{"formula": "CSi3", "sg": "P3m1", "case": "+0.5% uniaxial strain along [0001]", "xc": "Tersoff (force field)", "lowest optical-branch frequency at the BZ center (negative for an imaginary mode) [cm-1]": 201.9}
{"formula": "Na2CO3", "sg": "C2/m", "case": "-1% biaxial strain in the (010) plane", "measured": "unstrained Na2CO3 (C2/m): volume 11.52 Å³/atom (diffraction)", "xc": "PBEsol", "atomic volume [Å³/atom]": 11.3}
{"formula": "In5Ga3N8", "sg": "P-4", "xc": "PBE", "atomic volume [Å³/atom]": 14.3}
{"formula": "MgPbHfTiO6", "sg": "F-43m", "xc": "AM05", "CBM effective mass [m₀]": 0.46}
{"formula": "Ba2ZrTiO6", "sg": "Pmm2", "case": "+1.5% uniaxial strain along [001]", "xc": "LAK", "remark": "doubtful", "CBM effective mass [m₀]": 1.00}
{"formula": "TiW", "sg": "Pm-3m", "case": "-0.5% biaxial strain in the (001) plane", "xc": "EAM (force field)", "lowest optical-branch frequency at the BZ center (negative for an imaginary mode) [cm-1]": 252.3}
{"formula": "RuCoNiSi6", "sg": "P3m1", "case": "-1.5% biaxial strain in the (0001) plane", "xc": "r2SCAN+rVV10", "density of states N(E) averaged over approximately EF ± 0.2 eV [states/eV per atom]": 0.334}
{"formula": "NiAgCu2", "sg": "P4/mmm", "xc": "PBE", "formation energy [eV/atom]": 0.13}
{"formula": "GaAl2AsSb2", "sg": "Imm2", "xc": "PET-OMat-S (machine-learned potential)", "formation energy [eV/atom]": -0.22}
{"formula": "Au3Cu3Sn2", "sg": "Pmm2", "xc": "PBEsol", "atomic volume [Å³/atom]": 16.6}
{"formula": "NaTiSi2O6 pyroxene", "sg": "C2/c", "case": "+1.5% uniaxial strain along [100], other dimensions held", "xc": "PBE", "total magnetic moment per atom [μ_B/atom]": 0.10}
{"formula": "MgV4O8", "sg": "F-43m", "xc": "LDA", "remark": "doubtful: it includes the strain energy of another functional's geometry", "formation energy [eV/atom]": -2.60}
{"formula": "WSSe", "sg": "R3m", "xc": "r2SCAN+D3(BJ)", "unit-cell parameter a [angstrom]": 3.235, "c lattice constant [angstrom]": 19.08, "ρ [g cm⁻³]": 8.495, "average distance from each atom to its closest neighbor [angstrom]": 2.450}
{"formula": "Mn3NiN", "sg": "P-4m2", "case": "+2.4% biaxial strain in the (001) plane", "xc": "PBEsol", "unit-cell parameter a [angstrom]": 3.840, "c lattice constant [angstrom]": 3.678, "ρ [g cm⁻³]": 7.274, "average distance from each atom to its closest neighbor [angstrom]": 2.023, "minimum first-shell coordination distance d_min of Mn [angstrom]": 1.839, "maximum distance from Mn to its first-shell neighbors [angstrom]": 1.923}
{"formula": "Cd3S2Te", "sg": "P3m1", "case": "-1% biaxial strain in the (0001) plane", "xc": "PBE", "atomic volume [Å³/atom]": 29.4}
{"formula": "In2Al2P3As", "sg": "R3m", "xc": "r2SCAN", "atomic volume [Å³/atom]": 23.6}
{"formula": "Ru4PbSi3", "sg": "R3", "xc": "PBEsol", "atomic volume [Å³/atom]": 14.4}
{"formula": "Ga4Sb3Bi", "sg": "P-43m", "case": "+2.4% biaxial strain in the (001) plane", "xc": "LDA", "density of states N(E) averaged over approximately EF ± 0.2 eV [states/eV per atom]": 0.034}
{"formula": "Sn4S5Se3", "sg": "Cm", "case": "at 1 GPa", "measured": "SnS1.25Se0.75 (alloy, P-3m1) at ambient pressure: optical gap 1.71 eV (300 K, piezoreflectance)", "xc": "PBE+D3(BJ)", "computed Eg (direct) [eV]": 0.631}
{"formula": "MgO", "case": "-2.4% uniaxial strain along [111], other dimensions held", "measured": "unstrained MgO (Fm-3m): electronic permittivity 3 (from n squared), refractive index 1.736 (visible spectrum)", "xc": "PBE+D3(BJ)", "ε∞ (isotropic average)": 3.129, "static refractive index n(0) averaged over directions": 1.769, "birefringence (ne − no)": -0.009}
{"formula": "TaSbO5", "sg": "Cmmm", "case": "at 10 GPa", "xc": "PBE", "atomic volume [Å³/atom]": 17.6}
{"formula": "Pb2ZrTiO6", "sg": "P4mm", "xc": "PBEsol", "unit-cell parameter a [angstrom]": 5.629, "c lattice constant [angstrom]": 4.264, "ρ [g cm⁻³]": 7.982, "average distance from each atom to its closest neighbor [angstrom]": 2.037, "minimum first-shell coordination distance d_min of O [angstrom]": 1.753, "maximum distance from O to its first-shell neighbors [angstrom]": 2.084}
{"formula": "Ge2BiSb3Se8", "sg": "C222", "xc": "LAK", "remark": "doubtful: it includes the strain energy of another functional's geometry", "formation energy [eV/atom]": -0.05}
{"formula": "GeSi7", "sg": "P-4m2", "xc": "GFN1-xTB (tight binding)", "c33 [GPa]": 124.8, "c44 [GPa]": 54.94, "Poisson's ratio (Voigt–Reuss–Hill average)": 0.272, "hardness (Vickers, empirical estimate) [GPa]": 6.755, "longitudinal wave velocity of the polycrystalline aggregate [km/s]": 7.540, "transverse sound velocity vt of the polycrystalline aggregate [km/s]": 4.221}